Calculated properties

| formula | symmetry | system | theory | remark | result |
|---|---|---|---|---|---|
| Fe11O12 | P-1 | - | HSE | - | net magnetic moment 0.26 μB per atom |
| Ba2GaGe | Amm2 | - | r2SCAN+rVV10 | the magnetic order is undecided | net magnetic moment 0.16 μB per atom |
| ordered In0.875Al0.125As | F-43m | In vacancy | a hydrogen-like model (on r2SCAN+rVV10's band mass) | a hydrogen-like estimate | defect's donor level by DD-RSH-CAM, below the conduction-band bottom 0.00 eV; defect's deepest level by DD-RSH-CAM, from the nearer band edge 0.00 eV |
| K2NaBP2(10-1) surface | C2/m | - | HSE06, as a correction to r2SCAN+rVV10 | about 0.6 eV less on a face of like energy | ionisation energy by HSE06 3.50 eV; electron affinity by HSE06 0.92 eV |
| HfAu3 | Pmmn | (001) surface | r²SCAN | - | work function 4.61 eV |
| CsCl-type LiAg | Pm-3m | pH: 7 | a Pourbaix diagram (r2SCAN, with tabulated energies of ions and oxides) | - | driving force to decompose in water at pH 7 and 1.23 V 2.13 eV per atom; share of its atoms other than O and H that dissolve or leave as gas at pH 7 and 1.23 V 100 %; volume of the solids with oxygen that it turns into at pH 7 and 1.23 V, over its own 0.0 |
| AgAlTe2 | I-42d | without spin polarization | r2SCAN+rVV10 | - | formation energy -0.40 eV per atom |
| BeAlSiO4(OH) | P21/c | - | a search for hops corrected in HSE06 (with a learned potential, which alone relaxed some or all structures) | - | migration barrier for interstitial Cu along the easiest path, by HSE06 0.483 eV |
| Gd3SnO | Pnma | - | r²SCAN | - | elongation of the equilibrium shape 1.05; flatness of the equilibrium shape 1.01; share of the equilibrium shape on its main form of face 26 %; mean surface energy of the equilibrium shape 0.834 J/m²; formation energy of a 5 nm particle -1.444 eV per atom; sphericity of the equilibrium shape 0.95 |
| Li2PbGeS4 | I-42m | neutral S vacancy, S-rich | r²SCAN | - | formation energy 1.97 eV |
| In7VSe20(100) surface | P1 | - | r2SCAN+rVV10 | - | surface energy 0.23 J/m² |
| Ti3SnO8 | P2 | - | r2SCAN+rVV10 | - | density 5.11 g/cm³; energy above competing phases 16 meV/atom; cohesive energy 6.42 eV/atom |
| columbite-type ZrTi2O6 | - | - | derived from HSE06, and from the study of self-trapping (r2SCAN, with the carrier's self-interaction removed), with any spin-orbit correction | - | calculated band gap, with any spin-orbit shift, less the depth of the self-trapped electron's level 3.73 eV |
| scheelite-type AgTcO4 | - | - | the study of doping limits (r2SCAN, against HSE06's band edges) | - | n-type doping limit below the conduction-band bottom 0.06 eV |
| Zn18TaW17N36 | P-6m2 | - | r²SCAN | - | volume 9.9 Å³ per atom |
| L10 PdZn | P4/mmm | - | r²SCAN | - | density 10.22 g/cm³; energy above competing phases -69 meV/atom; cohesive energy 3.37 eV/atom; states at Fermi level 0.20 per eV per atom |
| Sc5Te6 | C2/m | temperature: 1200 | PET-MAD, by classical dynamics | - | mean linear thermal expansion from 300 K to 1200 K in dynamics under a universal potential 17.4 10⁻⁶/K |
| L12 Pt3Zn | Pm-3m | - | r²SCAN | - | density 18.28 g/cm³; energy above competing phases -5 meV/atom; cohesive energy 4.97 eV/atom; states at Fermi level 0.91 per eV per atom |
| Ca2Ir2Ga | Immm | - | r2SCAN+rVV10 | - | formation energy -0.60 eV per atom |
| LuScO3 | P63cm | - | r²SCAN | - | net magnetic moment 0.00 μB per atom |
| Ac2S3 | Pnma | - | r²SCAN | - | shear modulus 32 GPa; Young's modulus 83 GPa |
| olivine-type CaYGaO4(010) surface | - | - | r²SCAN | - | surface energy 1.34 J/m² |
| MgAu2F8 | P21/c | - | HSE | - | calculated band gap 4.18 eV |
| Mg2ZnTe3 | Cc | - | r2SCAN+rVV10 | no self-trapped carrier was found | hole self-trapping energy 0.00 eV |